Computed values

Formula	Symmetry	Case	measured	Method	Remark	Result
PbCaRu2O6	I-42m	-	-	optB88-vdW	-	net spin moment 0.31 Bohr magnetons per atom
Al4TeSeS2	Fmm2	-	-	MACE-MPA-0 (machine-learned potential)	doubtful: it relaxed to a cell whose proportions differ from the given one's by over 8%	V/N 26.2 Å3/atom
RbInS2	I-42d	at 1.5 GPa	RbInS2 (C2/c) at ambient pressure: volume = 29.33 Å³/atom (diffraction)	GGA-PBEsol	-	V/N 27.8 Å3/atom
MgZn3O4	P3m1	-2.4% biaxial strain in the (0001) plane	-	rigid-ion Morse (force field)	-	energy difference ΔE with respect to the unstrained lattice 8.105 meV atom⁻¹; mean biaxial stress (tension positive) -4.790 GPa
ScTlMo2O8	P-3m1	-	-	PET-OMat-S (machine-learned potential)	-	V/N 19.1 Å3/atom
Ag2In3	P-3m1	-	-	PET-OMat-S (machine-learned potential)	-	V/N 24.0 Å3/atom
CdSnO2	P4mm	-	-	vdW-DF-cx	doubtful: it relaxed to a cell whose proportions differ from the given one's by over 8%	calculated lowest direct bandgap 1.249 eV
L12 NiPt3	Pm-3m	-	-	PET-OMat-S (machine-learned potential)	-	E_f -0.07 eV per atom
Ba3HfTi2O9	Pmm2	(001) plane strained biaxially by +1.6%	-	MACE-MPA-0 (machine-learned potential)	-	energy difference ΔE with respect to the unstrained lattice 6.421 meV atom⁻¹; mean biaxial stress (tension positive) 4.505 GPa
ScGaN2	R-3m	-	-	r2SCAN meta-GGA	-	calculated energy gap 1.84 eV
MoTaW2	P4/mmm	-	-	GGA-PBEsol	-	DOS near EF (about ±0.2 eV) 0.378 states/eV per atom; average Fermi velocity 7.875 10⁵ m/s; GH 127.3 GPa; VRH-averaged elastic modulus E 332.5 GPa; elastic modulus C11 449.4 GPa; elastic modulus C12 223.2 GPa
Li2Eu2Fe15	R-3m	-	-	PBE+U	-	largest local magnetic moment (spin contribution) 6.730 Bohr magnetons